{"compound": "ditantalum pentoxide (Ta2O5)", "space_group": "Cmcm", "system": "neutral O vacancy (site 2 of 3), 42-atom supercell, O-rich conditions", "method": "hybrid DFT (HSE06)", "remark": "doubtful: it includes the strain energy of another functional's geometry", "formation enthalpy [eV]": 5.86}
{"compound": "CuAg2FrTe2", "space_group": "C2/m", "method": "DFT-PBEsol", "CBM effective mass [m₀]": 0.35}
{"compound": "AlGaCu2O4", "space_group": "Imm2", "system": "Hg atom occupying a Cu lattice site (site 2 of 3), sublattice concentration 1/8", "method": "DD-r2SCANH", "remark": "doubtful", "calculated largest spacing between adjacent energy levels near the Fermi level [eV]": 1.283, "experimental value": "undoped CuAl0.5Ga0.5O2 (alloy, R-3m): band gap = 2.84 eV (optical absorption)"}
{"compound": "(110) SnSTe surface", "space_group": "Imma", "system": "11.1-Å-thick slab", "method": "SCAN+rVV10", "electron affinity [eV]": 5.39}
{"compound": "Pb3CdSeTe3", "space_group": "Cm", "method": "DFT-PBEsol", "volume [A^3/atom]": 30.5}
{"compound": "V2S", "space_group": "P4/nmm", "system": "neutral S-on-vanadium antisite (14-fold site), periodic cell with 24 atoms", "method": "mBEEF", "DOS near EF (about ±0.4 eV) [states/eV per atom]": 0.688}
{"compound": "GaCrS3", "space_group": "Cmc2_1", "method": "optB88-vdW", "maximum spin magnetic moment on a single atom [μ_B]": 2.848}
{"compound": "(11-20) MoVTaC2 surface", "space_group": "R3m", "system": "6.0-Å-thick slab", "method": "HISS+SOC", "calculated electronic band gap [eV]": 0.00}